Calculated properties

At the r²SCAN level, Al2LiNaTe4 (I-4) shows a r2SCAN-calculated ε_inf of 5.33. At the r²SCAN+rVV10 level, FeKCs3Se3 (P31c) shows a V/N of 38 Å3/atom. At the HSE level, ThInTlF6 (P-6) shows a total magnetic moment per atom of 0.0 μ_B/atom. At the HSE level, W2BiNaO8 (P2/c) shows a calculated Eg^dir of 4.04 eV, a calculated SOC-corrected band gap of 3.68 eV, a density ρ of 7.64 g/cm³ and an energy above the lowest-energy combination of other phases of 6 meV/atom. As measured, W2BiNaO8 (alloy, I41/a) has a band gap of 3.5 eV (300 K, optical transmission) and a band gap of 3.47 eV (optical absorption). According to r²SCAN, CaLi3F5 (Immm) has a V/N of 10 Å3/atom. At the r²SCAN+rVV10 level, BiEr (Fm-3m) shows a density ρ of 10.37 g/cm³, an energy above the lowest-energy combination of other phases of -311 meV/atom and a density of states at the Fermi level of 0.12 per eV per atom. At the r²SCAN+U level, monoclinic CoNa2SiO4 shows a density ρ of 3.25 g/cm³ and an energy above the lowest-energy combination of other phases of -12 meV/atom. According to r²SCAN+U, TiCoLi4O6 (P2/m) has a density ρ of 3.80 g/cm³ and an energy above the lowest-energy combination of other phases of 12 meV/atom.